[PBEsol] sidorenkite (MnNa3CPO7): average electron effective mass = 0.53 m_0
[PBE] VHf7 in P-6m2 (remark: doubtful): V/N = 21.6 Å³ per atom
[PBE] β-quartz germanium dioxide in P6222: V/N = 16.9 Å³ per atom; vs expt.: GeO2 (P42/mnm): volume = 9.26 Å³/atom (diffraction)
[optB88-vdW] Ni (nickel), spins antiparallel between neighbouring (001) planes: largest atomic spin magnetic moment = 0.000 Bohr magnetons; vs expt.: Ni (Fm-3m): ordered moment = 0.62 μB (for Ni, neutron scattering)
[PET-MAD-S 1.6+D3(BJ) (machine-learned potential)] ZrHfGeSiO8 in I-4, +2.25% strain along [100], no Poisson relaxation: total energy per atom referenced to zero strain = 6.671 meV atom⁻¹, axial stress under uniaxial loading (tensile positive) = 9.360 GPa
[PW91] Cu3TeS3Cl in R3m, (10-10) in-plane biaxial strain of -1.6%: average electron effective mass = 0.36 m_0
[r²SCAN] diamond-cubic Ge in Fd-3m: arithmetic mean of the Voigt and Reuss shear moduli = 55.17 GPa, Hill-averaged Young's modulus = 132.6 GPa, elastic stiffness c11 = 128.8 GPa, elastic stiffness c12 = 46.85 GPa, elastic stiffness c44 = 67.35 GPa; vs expt.: shear modulus = 54.8 GPa, Young's modulus = 128 GPa, C11 = 131.5 GPa (298 K), C12 = 48 GPa (diamond), C44 = 67.1 GPa (diamond structure)
[LDA] KLiNb2O6 in R3: calculated bandgap energy = 2.66 eV
[PBEsol] NbBa2YO6 in P4/mmm: ΔE_f = -3.09 eV atom⁻¹
[r²SCAN] Ti4CN3 in C2/m, -1.2% biaxial strain in the (001) plane: density of electronic states g(E) within roughly 0.2 eV on either side of the Fermi level = 0.351 states/eV per atom
[PBE+D4] ordered In0.25Ga0.75Se in P3m1: average electron effective mass = 0.10 m_0
[PBE] PbHfO2S in P4/mmm (remark: doubtful: it includes the strain energy of another functional's geometry): ΔE_f = -2.05 eV atom⁻¹
[r²SCAN] HfZr2TiSe8 in P-4m2: average electron effective mass = 0.18 m_0
[r²SCAN] Sn2CdPb3S6 in Cmmm: unit cell dimension a = 5.876 Å, b = 17.41 Å, lattice constant c = 5.874 Å, mass per unit volume = 6.432 g/cm3, average nearest-neighbor distance ⟨d_NN⟩ = 2.810 Å, minimum first-shell coordination distance d_min of Pb = 2.858 Å
[Stillinger-Weber (force field)] HgZn4Se4Te in Imm2, -1.2% biaxial strain in the (001) plane: V/N = 24.7 Å³ per atom
[PET-OMAD-S (machine-learned potential)] ordered In0.5Sc0.5N in I-42d: elastic stiffness c44 = 61.77 GPa, Poisson's ratio (Hill) = 0.358, speed of sound (longitudinal, polycrystalline) = 6.058 km s⁻¹, polycrystalline shear wave velocity = 2.850 km s⁻¹, θ_D from the mean sound velocity = 388.7 K
[optB88-vdW] Y4AgHg2In in R-3m, +2.25% shear strain between [0001] and [11-20]: calculated bandgap energy = 0.00 eV
[vdW-DF-cx] beta-cadmium indium selenide in I-4: arithmetic mean of the Voigt and Reuss shear moduli = 16.04 GPa, Hill-averaged Young's modulus = 41.86 GPa, elastic stiffness c11 = 45.98 GPa, elastic stiffness c12 = 28.92 GPa, elastic stiffness c13 = 30.48 GPa
[PBEsol] ordered Mo0.25W0.75Se2, sheet: average nearest-neighbor distance ⟨d_NN⟩ = 2.521 Å, height difference Δz between the highest and lowest atoms = 3.342 Å, unit cell dimension a = 6.543 Å, mean distance between the selenium site and the 3 closest atoms = 2.522 Å
[MACE-MPA-0+D3(BJ) (machine-learned potential)] BrF3 (bromine trifluoride) in Cmc21, (001) in-plane biaxial strain of +0.5%: V/N = 17.8 Å³ per atom; vs expt.: unstrained BrF3 (Cmc21): volume = 16.07 Å³/atom (diffraction)
[SevenNet-0 (machine-learned potential)] ordered Sc0.375Al0.625N in Pm: ΔE_f = -1.47 eV atom⁻¹
[optB88-vdW] Pb2NaO6I in Fm-3m (remark: doubtful): directionally averaged hole effective mass (harmonic mean) = 2.117 m_0
[r²SCAN+D3(BJ)] VGe2Sb in P3m1: unit cell dimension a = 3.913 Å, lattice constant c = 20.41 Å, mass per unit volume = 5.854 g/cm3, average nearest-neighbor distance ⟨d_NN⟩ = 2.560 Å, minimum first-shell coordination distance d_min of Ge = 2.416 Å, maximum distance from Ge to its first-shell neighbors = 2.792 Å
[PET-OMAD-S (machine-learned potential)] Pb2Pt3TeS in R3m, -1% strain applied along the [0001] axis (remark: doubtful: it relaxed to a cell whose proportions differ from the given one's by over 8%): V/N = 21.9 Å³ per atom
[r²SCAN] ThSi (thorium monosilicide) in P63/mmc, -3% strain applied along the [0001] axis: wavenumber of the lowest-lying optical phonon at the Brillouin zone centre (negative if imaginary) = 29.77 1/cm
[rigid-ion Morse (force field)] BaSrTi2O6 (BST50) in P4/mmm, (100) in-plane biaxial strain of -1.2%: total energy per atom referenced to zero strain = 2.627 meV atom⁻¹, mean in-plane normal stress in the tension-positive convention = -2.881 GPa
[LDA] CrCuK4S4 in I222: V/N = 23.7 Å³ per atom
[r²SCAN] AgKO in I4/mmm: unit cell dimension a = 9.843 Å, lattice constant c = 5.450 Å, mass per unit volume = 4.100 g/cm3, average nearest-neighbor distance ⟨d_NN⟩ = 2.261 Å; vs expt.: a = 9.925, c = 5.458 Å; AgKO (tetragonal, I-4): density = 4.04 g/cm³ (X-ray density)
[PBE+D3(BJ)] Cd8S4Te3Se in P3m1: calculated minimum direct band gap = 0.162 eV
[PBEsol] ordered W0.5Mo0.5Se2, sheet, uniaxial strain ε_xx = +1.6%, x ∥ shortest lattice vector: wavenumber of the lowest-lying optical phonon at the Brillouin zone centre (negative if imaginary) = 102.5 1/cm
[PET-OMat-S (machine-learned potential)] HfWO5 in Pmn21, -2% biaxial strain in the (010) plane: V/N = 14.2 Å³ per atom
[PBE] Pb2SSe, sheet, -2% uniaxial strain in its plane, at right angles to a shortest lattice vector (remark: without LO-TO splitting): top zone-centre optical mode = 235 1/cm